BaMnGaF7 (C2/c): calculated and measured properties

### Volume
| source | value | notes |
|---|---|---|
| r²SCAN+U | 13.34 Å³/atom | calculated |
| r²SCAN | 13.3 Å³/atom | calculated |
| expt. | 13.45 Å³/atom | 293 K, diffraction |